Formula & Space group & System & Method & Remark & Result & measured \\
\hline
Nd$_2$PdO$_4$ & I4/mmm & - & r2SCAN meta-GGA & - & energy of formation -2.77 eV/atom & - \\
MgCoNi & Cmcm & - & r2SCAN meta-GGA & - & shear modulus 58 GPa; Young's modulus 149 GPa & - \\
Tl$_9$SbTe$_6$ & I4 & (114) surface plane & r2SCAN+rVV10 & - & surface energy 0.38 J/m2 & - \\
CdNi$_7$Ge$_{12}$O$_{32}$ & Cm & - & r2SCAN+U & - & energy of formation -1.67 eV/atom & - \\
La$_8$Ga$_2$Ti$_2$O$_{19}$ & Pm & - & HSE06 hybrid DFT & - & theoretical band gap 3.96 eV & - \\
weberite-type Dy$_3$TaO$_7$ & C222$_1$ & (011) surface plane & HSE06, as a correction to r2SCAN & 4f levels left out & ionisation energy by HSE06 7.24 eV; electron affinity by HSE06 2.13 eV & - \\
Cs2AuPS4 & Pbcm & - & r2SCAN meta-GGA & - & bulk modulus 13 GPa & - \\
LiMg$_6$CrO$_8$ & P4/mmm & - & HSE06 hybrid DFT & - & density 3.83 g/cm³; energy above competing phases 40 meV/atom & - \\
Cu$_2$ZrSn & P6$_3$/mmc & Si interstitial & r2SCAN meta-GGA & - & volume that one added Si atom takes up 22.4 Å³; change of the cell's net moment with one Si atom added 0.00 μB & - \\
Ca2ScSbO6 & P21/c & - & G0W0@r2SCAN, before the exciton & - & theoretical band gap by G0W0, before the exciton 6.68 eV & - \\
Sr8Al11SbO24Se2 & P-4 & (100) surface & r2SCAN meta-GGA & perhaps lowered by a distortion & surface energy 1.00 J/m2 & - \\
zinc blende aluminum arsenide & F-43m & start: r²SCAN, carriers: holes & G0W0@r2SCAN & - & hole mass by G0W0, in the lightest direction 0.58 mₑ; hole mass by G0W0, in the heaviest direction 0.58 mₑ; assured density-of-states mass of the holes by G0W0 0.99 mₑ; complexity factor of the holes by G0W0 2.2; assured complexity factor of the holes by G0W0 2.2 & - \\
Mg6Cu16Si7-type Zr$_6$Ni$_{16}$Ge$_7$ & - & - & r2SCAN meta-GGA & - & theoretical band gap 0.00 eV & - \\
Hf$_{15}$ReO$_{32}$ & Cm & (001) surface plane & r2SCAN meta-GGA & - & surface energy 1.20 J/m2 & - \\
La$_2$Ti$_3$O$_9$ & C2/m & - & r2SCAN meta-GGA & - & theoretical band gap 2.48 eV & - \\
Li$_5$GaGe$_2$O$_8$ & P2$_1$ & - & r2SCAN meta-GGA & - & volume 10.8 Å³/atom & - \\
Ti$_3$Si & P6$_3$/mmc & - & r2SCAN meta-GGA & - & volume 15.4 Å³/atom & - \\
Ca$_2$AlVO$_5$ & Ima2 & - & HSE06 hybrid DFT & - & theoretical least direct gap 2.83 eV & - \\
SmNbN$_2$ & Pnma & - & r2SCAN meta-GGA & - & bulk modulus 222 GPa & - \\
tricalcium aluminate & R-3m & (01-12) surface plane, atoms: as cut & HSE06, as a correction to r2SCAN & - & ionisation energy by HSE06 5.29 eV; electron affinity by HSE06 0.59 eV & - \\
Ti$_7$NbN$_8$ & Fm-3m & - & r2SCAN+rVV10 & - & density 5.84 g/cm³; energy above competing phases 26 meV/atom; cohesive energy 6.89 eV/atom; states at Fermi level 0.39 per eV per atom & - \\
K$_2$CuCl$_5$ & I4mm & - & r2SCAN+rVV10 & - & bulk modulus 21 GPa & - \\
BaV10O15 & Cmce & - & r2SCAN+U & - & volume 10.8 Å³/atom & volume = 10.47 Å³/atom (diffraction) \\
Mg3NiO4 & Pm-3m & gap: HSE06, wavelength: 589, thickness: 500 & r2SCAN+U with independent particles and HSE06's gap & - & spread of the onset of absorption between polarisations 0.00 eV; absorption coefficient at 589 nm 0.00 per μm; limiting solar efficiency of a film 500 nm thick 0.0 %; electronic permittivity by independent particles 3.31; Abbe number 38.9 & - \\